Computed values

[HSE06@PBE] orthorhombic calcium dichloride (space group Pnnm, orthorhombic), (010) face, 16.0 Å thin film: valence band maximum below the vacuum level = 8.82 eV
[HSE06@PBE] 2H-WS2 (space group P63/mmc), sheet, 3 layers: valence band maximum below the vacuum level = 5.41 eV; vs expt.: WS2 (R3m): ionisation energy = 5.74 eV (film, 1 layer)
[r²SCAN] carborundum (space group P6₃/mmc, hexagonal): electronic DOS in a window of about ±0.4 eV centered on the Fermi energy = 0.077 states/eV per atom
[r²SCAN] bismuth arsenide (space group R3m, rhombohedral): computed gap between the highest occupied and lowest unoccupied levels = 0.000 eV
[r²SCAN] copper silver sulfide (space group Cmcm, orthorhombic), (010) face, 13.5 Å thin film: conduction band minimum below the vacuum level = 4.48 eV
[r2SCAN0] KO₃Br (space group R3m, rhombohedral), Brᵢ (q = 0) center, 45-atom supercell: computed gap between the highest occupied and lowest unoccupied levels = 3.439 eV, M_tot per cell = 1 Bohr magnetons, highest spin magnetic moment among all atomic sites = 0.482 Bohr magnetons
[vdW-DF-C09] ordered K₀.₅Na₀.₅ZnF₃ (space group Fm3̄m, cubic): me* = 0.45 m0
[PET-OMat-S (machine-learned potential)] orthorhombic platinum monosilicide, (100) face, 5.6 Å thin film: surface energy σ = 1.30 J/m²